DFT results

- KRhSe2 [R-3m], [0001] axis strained uniaxially by +2%: r²SCAN hole mass (harmonic mean over directions) 1.279 m_e, energy relative to the unstrained cell 1.533 meV/atom, uniaxial stress, positive in tension 1.160 GPa
- GdCN2F [Cmcm]: MS1 hole mass (harmonic mean over directions) 0.852 m_e, largest spin moment on one atom 6.827 μB
- KScSSe [R3m]: TASK hole mass (harmonic mean over directions) 0.518 m_e
- zirconium trisulfide [P21/m], [001] axis strained uniaxially by -1.5%: r2SCAN+D3(BJ) (remark: doubtful) hole mass (harmonic mean over directions) 1.450 m_e [experiment: unstrained ZrS3 (P21/m): hole mass 0.49 m_e (along a, nano-ARPES)]